First-principles data

| Formula | Space group | System | Theory | Volume [Å³ per atom] | experiment |
|---|---|---|---|---|---|
| Hf4CN2 | Cmme | at 10 GPa | DFT (PBEsol) | 12.7 | - |
| KH2OCl | Cmcm | - | DFT (PBEsol) | 17.9 | - |
| As2In3P | I-4m2 | - | DFT (PBEsol) | 27.3 | - |
| S6Ti2Zr | P-3m1 | - | DFT-LDA | 18.6 | - |
| Ge2NbTi | Amm2 | -0.75% biaxial strain in the (100) plane | DFT (PBEsol) | 16.0 | - |
| δ-MoN | P63mc | - | DFT-LDA | 9.7 | volume 10.01 Å³/atom (diffraction) |
| In8PAs7 | I-42m | - | GFN1-xTB (tight binding) | 27.9 | - |
| Sc6InAlN8 | Pmmm | - | PET-OMat-S+D3(BJ) (machine-learned potential) | 11.1 | - |
| AuIn8Pd | C222 | - | DFT (PBEsol) | 23.7 | - |
| rock-salt NZr | Fm-3m | +1% uniaxial strain along [111] | DFT (PBEsol) | 11.8 | unstrained NZr (Fm-3m): volume 11.99 Å³/atom (diffraction) |
| S2SeTeZn4 | R3m | - | DFT (PBEsol) | 22.6 | - |
| Be7HgTe8 | Pm | - | SevenNet-0 (machine-learned potential) | 24.2 | - |
| CuInO8W2 | C2/c | - | PET-OMAD-S (machine-learned potential) | 11.5 | volume 11.68 Å³/atom (diffraction) |
| ReSSe | R3m | - | optB88-vdW | 19.4 | - |
| AlN8Sc7 | P2/m | - | DFT (PBE) | 11.2 | - |
| C2HfSi | P63mc | - | PET-MAD-S 1.6+D3(BJ) (machine-learned potential) | 13.0 | - |
| Al2Mo3Nb3 | Pmm2 | +1.6% uniaxial strain along [100] | DFT (PBEsol) | 16.0 | - |
| GePd2Si | Pmn21 | - | DFT (PBE) | 15.8 | - |
| Li2TaNbO6 | R3 | +2.25% biaxial strain in the (0001) plane | PET-OMat-S (machine-learned potential) | 11.3 | - |
| O8Si3Sn | R3m | - | DFT (PBEsol) | 19.7 | - |
| L10 FePt | P4/mmm | +1% biaxial strain in the (001) plane | PET-OMat-S (machine-learned potential) | 13.1 | unstrained FePt (P4/mmm): volume 13.80 Å³/atom (diffraction) |
| Co4Ga4La3 | Immm | - | DFT (PBE) | 19.2 | - |
| AlBNP | P-6m2 | -1% uniaxial strain along [11-20] | PBE+D3(BJ) | 13.9 | - |
| BiGePd2 | Cm | - | DFT (PBE) | 19.4 | - |